Calculated properties

Ba2Pt3CuGe4 (P-4m2), neutral Cu-on-Pt antisite (4-fold site), 30-atom cell
functional: r2SCAN
mean outward shift of the defect site's first shell of neighbours: -0.003 Å
largest shift of a host atom: 0.022 Å

LiLa2TaO6 (R-3, No. 148), (11-20) face, 11.3 Å thick
functional: mBEEF
remark: doubtful: the cells may differ in a second way, such as a distortion that only some of them made, so their differences needn't come from the stated change
electron affinity: 2.59 eV

KMo6S8 (R-3), C substituting for S (3-fold site), 1 in 16
functional: r2SCAN
lattice constant a: 9.459 Å
lattice constant c: 11.48 Å
mean distance from the doped site to its 3 nearest neighbours: 1.955 Å
change in volume per atom: 0.514 %

D019 WIr3 (P63/mmc, No. 194), (10-10) face, 19.0 Å thick
functional: TM
work function: 5.08 eV

TlCdZrF7 (Cmcm, No. 63), neutral V_{Tl}, calculated in a cell of 40 atoms
functional: HSE06
computed widest gap near the Fermi level: 4.757 eV
computed gap between filled and empty levels: 1.296 eV
net spin moment of the cell: 1 μB
largest spin moment on one atom: 0.455 μB

SrZn2InGa (Imm2), (100) surface, 8.7 Å film
functional: BLYP
work function: 2.62 eV

InGa5P6 (R3, No. 146), Si_{In}, sublattice concentration 1/4
functional: HSE06
remark: doubtful
substitution energy: 1.45 eV

Ta4SnC2As (P-6m2, No. 187), W_{Ta} (site 1 of 2), sublattice concentration 1/16
functional: PBEsol
density of states within about 0.4 eV of the Fermi level: 0.402 states/eV per atom

Ru2PtNiAl4 (P4/mmm, No. 123)
functional: r2SCAN+rVV10
volume: 13.1 Å³ per atom

Ir4Co, (0001)-cut slab, ~11 Å thick ({111} of the parent cubic lattice), outermost Ir replaced by Ru
functional: r2SCAN
net magnetic moment: 0.36 μB per atom

BeCN2 (I-42d), Sb substituting for Be, 1 in 12
functional: r2SCAN
net spin moment of the cell: 1 μB
largest spin moment on one atom: 0.288 μB

LaTiNi2Ge2 (P-3m1)
functional: r2SCAN
formation energy: -0.80 eV per atom

Sr2Rh4CuSb3 (P-4m2, No. 115), neutral Kr_{i}, calculated in a cell of 30 atoms
functional: r2SCAN
largest shift of a host atom: 1.101 Å

SrAg2GeS4 (I222), (001) surface, 7.6 Å film
functional: PBEsol
ionization potential: 5.44 eV

chalcopyrite CuBS2
functional: HLE17
computed widest gap near the Fermi level: 2.831 eV
computed gap between filled and empty levels: 2.831 eV
observed: band gap = 3.61 eV (powder, UV-Vis diffuse reflectance)

Cu2SiTe3 (Cm, No. 8)
functional: MACE-MPA-0 (machine-learned potential)
volume: 26.8 Å³ per atom

YPdTl (P31m, No. 157)
functional: HSE03
density of states within about 0.4 eV of the Fermi level: 0.532 states/eV per atom

TaNbW2S8 (P-6m2, No. 187), N_{S} (site 2 of 4), sublattice concentration 1/24
functional: HSE06+D3(BJ)
density of states within about 0.4 eV of the Fermi level: 0.325 states/eV per atom

La2PtZn3Ga4 (P-4m2, No. 115), neutral Zn_{La}, calculated in a cell of 30 atoms
functional: PBEsol
density of states within about 0.4 eV of the Fermi level: 0.425 states/eV per atom

Y2PtSi, (001)-cut slab, with a thickness of about 7 Å, orientation given in the ordered crystal's own axes
functional: HSEsol+SOC
work function: 2.57 eV

TaNbMoP3 (Cm, No. 8), (010) face, 8.2 Å thick
functional: AM05
work function: 3.96 eV

MgNb2Ir3 (P4/mmm, No. 123)
functional: HSE06
remark: doubtful: it includes the strain energy of another functional's geometry
formation energy: -0.60 eV per atom

TiRhSi (Pnma, No. 62)
functional: PBEsol
bulk modulus: 204 GPa

NaBH3 (P-1, No. 2), neutral V_{H} (site 3 of 3), 60-atom simulation cell, with respect to the elemental phases
functional: HSE06
formation energy: 1.86 eV